DFT results

1. L12 FePt3: PBEsol (remark: not the ground state) volume 14.3 Å³/atom; vs experiment: volume = 14.42 Å³/atom (diffraction)